Calculated properties

With PET-OMat-S (machine-learned potential), we obtain for PdIr (P-6m2) an arithmetic mean of the Voigt and Reuss shear moduli of 77.92 GPa, a Young's modulus E in the Hill approximation of 210.8 GPa, a C11 of 407.7 GPa, a C12 of 194.8 GPa, a C13 of 157.9 GPa and a C33 of 333.6 GPa.

With PET-OMAD-S+D3(BJ) (machine-learned potential), we obtain for GeGaAsSe (P3m1) an arithmetic mean of the Voigt and Reuss shear moduli of 27.66 GPa, a Young's modulus E in the Hill approximation of 68.03 GPa, a C11 of 108.2 GPa, a C12 of 27.21 GPa, a C13 of 21.20 GPa and a C33 of 49.73 GPa.

With PET-MAD-S 1.6 (machine-learned potential), we obtain for ordered GeSe0.25Te0.75 (Cmmm) an arithmetic mean of the Voigt and Reuss shear moduli of 37.56 GPa, a Young's modulus E in the Hill approximation of 90.77 GPa, a Poisson's ratio (Hill) of 0.208, a longitudinal sound speed in the polycrystalline material of 4.089 km/s, a polycrystalline transverse sound velocity of 2.482 km/s and a Debye temperature (elastic) of 277.0 K.

With PBEsol, we obtain for Rb2PBr5 (I4mm) an arithmetic mean of the Voigt and Reuss shear moduli of 6.61 GPa, a Young's modulus E in the Hill approximation of 16.65 GPa, a C11 of 19.15 GPa, a C12 of 6.20 GPa and a C13 of 8.84 GPa.

With MACE-MPA-0+D3(BJ) (machine-learned potential), we obtain for Ac4SeS3Te2 (Cm) an arithmetic mean of the Voigt and Reuss shear moduli of 23.15 GPa, a Young's modulus E in the Hill approximation of 61.37 GPa, a largest normal-mode wavenumber at the simulation cell's Brillouin-zone center of 252.2 cm⁻¹, a mixing enthalpy with respect to P-3m1 Ac2S2Te and P-3m1 Ac2Se2Te of 5.714 meV per atom, a polycrystalline transverse sound velocity of 1.823 km/s and a Debye temperature (elastic) of 191.8 K.

With MACE-MPA-0 (machine-learned potential), we obtain for Mn6MgSe5Te2 (R3m) (remark: not the ground state) an arithmetic mean of the Voigt and Reuss shear moduli of 14.44 GPa, a Young's modulus E in the Hill approximation of 38.72 GPa, a C11 of 66.63 GPa, a C12 of 33.40 GPa, a C13 of 26.64 GPa and a C33 of 59.72 GPa.

Calculations on Ga2AlPAs2 (I-4m2) with PET-OMAD-S (machine-learned potential) yield an arithmetic mean of the Voigt and Reuss shear moduli of 37.22 GPa, a Young's modulus E in the Hill approximation of 94.68 GPa, a C11 of 127.7 GPa, a C12 of 27.62 GPa, a C13 of 52.39 GPa and a C33 of 102.8 GPa.

Calculations on Al2Sr2Si2P5N (P1) with PET-OMAD-S (machine-learned potential) yield an arithmetic mean of the Voigt and Reuss shear moduli of 32.79 GPa, a Young's modulus E in the Hill approximation of 86.09 GPa, a largest normal-mode wavenumber at the simulation cell's Brillouin-zone center of 760.9 cm⁻¹, a Poisson's ratio (Hill) of 0.313, a longitudinal sound speed in the polycrystalline material of 6.270 km/s and a polycrystalline transverse sound velocity of 3.273 km/s.

Calculations on ZnLaCaSbO6 (Cm) with SevenNet-0+D3(BJ) (machine-learned potential) yield an arithmetic mean of the Voigt and Reuss shear moduli of 45.66 GPa, a Young's modulus E in the Hill approximation of 123.3 GPa, a Poisson's ratio (Hill) of 0.350, a longitudinal sound speed in the polycrystalline material of 5.694 km/s, a polycrystalline transverse sound velocity of 2.735 km/s and a Debye temperature (elastic) of 393.8 K.

Calculations on Pt2RhTa (P4/mmm) with PET-OMAD-S (machine-learned potential) yield an arithmetic mean of the Voigt and Reuss shear moduli of 122.6 GPa, a Young's modulus E in the Hill approximation of 318.6 GPa, a C11 of 394.2 GPa, a C12 of 205.6 GPa, a C13 of 198.7 GPa and a C33 of 388.5 GPa.

With MACE-MPA-0 (machine-learned potential), we obtain for NiRhW6 (Pm-3) an arithmetic mean of the Voigt and Reuss shear moduli of 105.3 GPa, a Young's modulus E in the Hill approximation of 281.5 GPa, a C11 of 466.8 GPa, a C12 of 195.8 GPa, a C44 of 88.96 GPa and a Poisson's ratio (Hill) of 0.336.

Calculations on Sn2Ge2Te3Se5 (P1) with PET-MAD-S 1.6 (machine-learned potential) yield an arithmetic mean of the Voigt and Reuss shear moduli of 10.76 GPa, a Young's modulus E in the Hill approximation of 27.82 GPa, a largest normal-mode wavenumber at the simulation cell's Brillouin-zone center of 286.3 cm⁻¹, a mixing enthalpy with respect to P-42c SnGeSe4 and P-42c SnGeTe4 of 3.529 meV per atom, a Poisson's ratio (Hill) of 0.293 and a longitudinal sound speed in the polycrystalline material of 2.711 km/s.

With PET-MAD-S 1.6 (machine-learned potential), we obtain for SnPt7 (Fm-3m) an arithmetic mean of the Voigt and Reuss shear moduli of 47.43 GPa, a Young's modulus E in the Hill approximation of 133.2 GPa, a C11 of 272.2 GPa, a C12 of 213.4 GPa, a C44 of 65.32 GPa and a Poisson's ratio (Hill) of 0.405.

With PET-OMat-S (machine-learned potential), we obtain for HfGeO4 (hafnium germanate) (P2_12_12) an arithmetic mean of the Voigt and Reuss shear moduli of 81.73 GPa, a Young's modulus E in the Hill approximation of 215.7 GPa, a Poisson's ratio (Hill) of 0.320, a longitudinal sound speed in the polycrystalline material of 6.232 km/s, a polycrystalline transverse sound velocity of 3.209 km/s and a Debye temperature (elastic) of 481.2 K.

With r2SCAN, we obtain for B1 rubidium chloride an arithmetic mean of the Voigt and Reuss shear moduli of 8.38 GPa, a Young's modulus E in the Hill approximation of 21.59 GPa, a C11 of 40.92 GPa, a C12 of 4.97 GPa and a C44 of 4.74 GPa. In the lab, RbCl (Fm-3m) shows a shear modulus of 7.63 GPa, a Young's modulus of 19 GPa (polycrystal, 298 K), a C11 of 36.4 GPa (295 K), a C12 of 6.1 GPa (rock salt, single crystal) and a C44 of 4.75 GPa (B1, single crystal, 298 K, adiabatic).

With PET-OMat-S (machine-learned potential), we obtain for CoMo4P (I422) an arithmetic mean of the Voigt and Reuss shear moduli of 93.61 GPa, a Young's modulus E in the Hill approximation of 249.4 GPa, a C11 of 356.7 GPa, a C12 of 205.1 GPa, a C13 of 195.4 GPa and a C33 of 324.5 GPa.

Calculations on Al2PtNi2Ca (Cmmm) with MACE-MPA-0 (machine-learned potential) yield an arithmetic mean of the Voigt and Reuss shear moduli of 60.05 GPa, a Young's modulus E in the Hill approximation of 150.6 GPa, a largest normal-mode wavenumber at the simulation cell's Brillouin-zone center of 327.5 cm⁻¹, a mixing enthalpy with respect to P6/mmm CaNi3Al2 and P6/mmm CaPt3Al2 of -45.98 meV per atom, a Poisson's ratio (Hill) of 0.254 and a longitudinal sound speed in the polycrystalline material of 5.114 km/s.

With rVV10, we obtain for Hg3GeO4 (P1) an arithmetic mean of the Voigt and Reuss shear moduli of 14.13 GPa, a Young's modulus E in the Hill approximation of 37.87 GPa, a Poisson's ratio (Hill) of 0.340, a longitudinal sound speed in the polycrystalline material of 2.627 km/s and a polycrystalline transverse sound velocity of 1.295 km/s.

With MACE-MPA-0+D3(BJ) (machine-learned potential), we obtain for Al4CSO3 (Cmc2_1) an arithmetic mean of the Voigt and Reuss shear moduli of 57.83 GPa, a Young's modulus E in the Hill approximation of 150.2 GPa, a largest normal-mode wavenumber at the simulation cell's Brillouin-zone center of 786.5 cm⁻¹, a mixing enthalpy with respect to Cmc21 Al4CO4 and Cmc21 Al4CS4 of -28.82 meV per atom, a Poisson's ratio (Hill) of 0.298 and a longitudinal sound speed in the polycrystalline material of 8.511 km/s.

Calculations on Pb3Si5 (R3m) with MACE-MPA-0 (machine-learned potential) yield an arithmetic mean of the Voigt and Reuss shear moduli of 20.97 GPa, a Young's modulus E in the Hill approximation of 56.28 GPa, a C11 of 85.82 GPa, a C12 of 43.17 GPa, a C13 of 44.23 GPa and a C33 of 101.6 GPa.

Calculations on ScVO4 (scandium vanadate) (Cmcm) with PET-MAD-S 1.6+D3(BJ) (machine-learned potential) yield an arithmetic mean of the Voigt and Reuss shear moduli of 49.47 GPa, a Young's modulus E in the Hill approximation of 125.3 GPa, a Poisson's ratio (Hill) of 0.267, a longitudinal sound speed in the polycrystalline material of 6.735 km/s, a polycrystalline transverse sound velocity of 3.800 km/s and a Debye temperature (elastic) of 536.4 K.

Calculations on IrCuGa4 (P4/mmm) with PET-OMAD-S (machine-learned potential) yield an arithmetic mean of the Voigt and Reuss shear moduli of 26.52 GPa, a Young's modulus E in the Hill approximation of 73.55 GPa, a C11 of 150.2 GPa, a C12 of 75.50 GPa, a C13 of 94.98 GPa and a C33 of 145.2 GPa.

With AM05, we obtain for WAs2 (P63/mmc) an arithmetic mean of the Voigt and Reuss shear moduli of 52.26 GPa, a Young's modulus E in the Hill approximation of 136.8 GPa, a C11 of 153.2 GPa, a C12 of 77.26 GPa, a C13 of 92.27 GPa and a C33 of 301.5 GPa.

With PET-OMAD-S (machine-learned potential), we obtain for SnCs2Sb2 (Ibam) an arithmetic mean of the Voigt and Reuss shear moduli of 5.39 GPa, a Young's modulus E in the Hill approximation of 14.20 GPa, a Poisson's ratio (Hill) of 0.318, a longitudinal sound speed in the polycrystalline material of 2.100 km/s, a polycrystalline transverse sound velocity of 1.085 km/s and a Debye temperature (elastic) of 101.3 K.

With MACE-MPA-0 (machine-learned potential), we obtain for Bi4Ga4CdSe (R3m) an arithmetic mean of the Voigt and Reuss shear moduli of 16.53 GPa, a Young's modulus E in the Hill approximation of 43.84 GPa, a C11 of 69.06 GPa, a C12 of 31.12 GPa, a C13 of 26.12 GPa and a C33 of 73.14 GPa.

With MACE-MPA-0 (machine-learned potential), we obtain for YHfAu2Ge2 (P-3m1) an arithmetic mean of the Voigt and Reuss shear moduli of 35.57 GPa, a Young's modulus E in the Hill approximation of 95.30 GPa, a Poisson's ratio (Hill) of 0.340, a longitudinal sound speed in the polycrystalline material of 3.632 km/s, a polycrystalline transverse sound velocity of 1.790 km/s and a Debye temperature (elastic) of 220.0 K.

Calculations on ordered Hf1.5Zr0.5Rh (P4/mmm) with PET-MAD-S 1.6 (machine-learned potential) yield an arithmetic mean of the Voigt and Reuss shear moduli of 37.37 GPa, a Young's modulus E in the Hill approximation of 101.1 GPa, a C11 of 169.9 GPa, a C12 of 110.7 GPa, a C13 of 92.32 GPa and a C33 of 124.5 GPa.

Calculations on LiGeP (R3m) with LDA yield an arithmetic mean of the Voigt and Reuss shear moduli of 29.24 GPa, a Young's modulus E in the Hill approximation of 72.32 GPa, a C11 of 124.7 GPa, a C12 of 23.10 GPa and a C13 of 22.42 GPa.

With PBEsol, we obtain for ordered BaAl0.5Ga1.5O4 (P1) an arithmetic mean of the Voigt and Reuss shear moduli of 34.68 GPa, a Young's modulus E in the Hill approximation of 90.29 GPa, a largest normal-mode wavenumber at the simulation cell's Brillouin-zone center of 821.2 cm⁻¹, a Poisson's ratio (Hill) of 0.302, a longitudinal sound speed in the polycrystalline material of 4.988 km/s and a polycrystalline transverse sound velocity of 2.658 km/s.

Calculations on AgInLa4S8 (F-43m) with PET-OMAD-S (machine-learned potential) yield an arithmetic mean of the Voigt and Reuss shear moduli of 11.35 GPa, a Young's modulus E in the Hill approximation of 31.83 GPa, a C11 of 75.95 GPa, a C12 of 43.78 GPa, a C44 of 8.96 GPa and a largest normal-mode wavenumber at the simulation cell's Brillouin-zone center of 312.2 cm⁻¹.

With PET-MAD-S 1.6 (machine-learned potential), we obtain for Hf3SeS2 (Cmcm) an arithmetic mean of the Voigt and Reuss shear moduli of 96.90 GPa, a Young's modulus E in the Hill approximation of 238.9 GPa, a largest normal-mode wavenumber at the simulation cell's Brillouin-zone center of 343.5 cm⁻¹, a mixing enthalpy with respect to P63/mmc HfSe and P63/mmc HfS of 17.73 meV per atom, a Poisson's ratio (Hill) of 0.233 and a longitudinal sound speed in the polycrystalline material of 5.115 km/s.

Calculations on ordered Ba0.5Ca0.5HOAt (Cm) with PET-MAD-S 1.6 (machine-learned potential) yield an arithmetic mean of the Voigt and Reuss shear moduli of 7.66 GPa, a Young's modulus E in the Hill approximation of 20.40 GPa, a largest normal-mode wavenumber at the simulation cell's Brillouin-zone center of 3721 cm⁻¹, a mixing enthalpy with respect to C2/m CaHOAt and C2/m BaHOAt of 12.94 meV per atom, a Poisson's ratio (Hill) of 0.332 and a longitudinal sound speed in the polycrystalline material of 2.464 km/s.